sulvanite-type Cu$_{3}$NbS$_{4}$
functional: HSE06+D3
calculated least direct gap: 3.15 eV
density: 4.31 g/cm³
energy above competing phases: 8 meV/atom

BaCa$_{2}$Pt$_{3}$ (Cmcm, No. 63), (010) face
functional: r²SCAN+rVV10
surface energy: 0.42 J/m²

Sc$_{2}$BC$_{2}$ (I4/mmm, No. 139)
functional: r²SCAN
calculated band gap: 0.00 eV

Ca4CdO5 (I4/m)
functional: DD-RSH-CAM with spin-orbit coupling
calculated excess of the least direct gap over the band gap by DD-RSH-CAM: 0.47 eV

LiAlO$_{2}$ (P6$_{3}$mc, No. 186)
functional: HSE06
calculated band gap: 8.35 eV

PdCu$_{5}$ (F$\bar{4}$3m, No. 216), (111) face
functional: PBE
surface energy: 1.19 J/m²

Si(NMe2)4, 250 °C
functional: our DFT code (PBE-D3)
saddle energy on oxide: 0.47 eV
reaction energy on oxide: -0.76 eV
log10 of the selectivity for oxide: 8.03

La$_{2}$NiCu (Fm$\bar{3}$m, No. 225)
functional: r²SCAN
formation energy: -0.14 eV per atom

ZnTe:Li ([Li] = 10^20.3 cm⁻³, growth temperature 1000 °C, anion share 0.25)
functional: our DFT code (r²SCAN)
remark: in holes, at the solubility limit
log10 of the doping limit per cm³: 19.57

ScI2 (P-3m1)
functional: r²SCAN+rVV10
formation energy: -1.28 eV per atom

Si: the Si(001) surface with 1 B, 2 Cl and 3 Si added, structure f34f25
functional: r²SCAN
energy from the start: 0.00 eV

PtZrS$_{4}$ (P$\bar{3}$m1, No. 164)
functional: HSE06
calculated least direct gap: 1.90 eV

MgAl2Si2 (P-3m1)
functional: r²SCAN
formation energy: -0.02 eV per atom

NiAs-type MgTe (P6$_{3}$/mmc, No. 194), start: r²SCAN
functional: GW (G₀W₀@r²SCAN)
calculated band gap: 2.08 eV
experiment: MgTe (F-43m): band gap = 3.6 eV

3C-SiC:Al ([Al] = 10^16.5 cm⁻³, growth temperature 1200 °C, anion share 0.6)
functional: VASP (PBEsol with hybrid band edges)
log10 of the holes per cm³: 16.49
acceptor level: 0.0839 eV
log10 of the compensating charge per cm³: 12.63
supersaturation: -0.773 eV

HfNF (R$\bar{3}$m, No. 166)
functional: r²SCAN+D4
formation energy: -2.85 eV per atom